Computed values

Task: estimate the LDA result for BiCl6NaRb2 (space group P4/mmm, tetragonal) ((001)-plane biaxial strain: -1%).
Answer: computed Eg (direct) 1.284 eV

Q: What does r2SCAN give for IrMg3 (space group P63/mmc, hexagonal)?
A: The atomic volume is 18 Å³/atom.
Measurements on it find a volume of 18.43 Å³/atom (diffraction).

Q: What does PBE+D3(BJ) give for PtReS3Se (space group P3m1)?
A: The DOS within ~0.2 eV of EF is 0.884 states/eV per atom.

Q: What does PBEsol give for bromellite (beryllia) ((10-10)-plane biaxial strain: +0.8%)?
A: The cell parameter along the c axis is 4.413 angstrom, the density is 2.978 g/cm3, the average distance from each atom to its closest neighbor is 1.647 angstrom, the minimum distance from Be to its nearest neighbors is 1.647 angstrom, the longest Be bond length in the first coordination shell is 1.664 angstrom and the strain perpendicular to the (10-10) plane is -0.388 %.
As measured, unstrained BeO (P63mc) has a = 2.68, c = 4.35 Å (room temperature or extrapolated to static limit) and a density of 3 g/cm³ (fiber).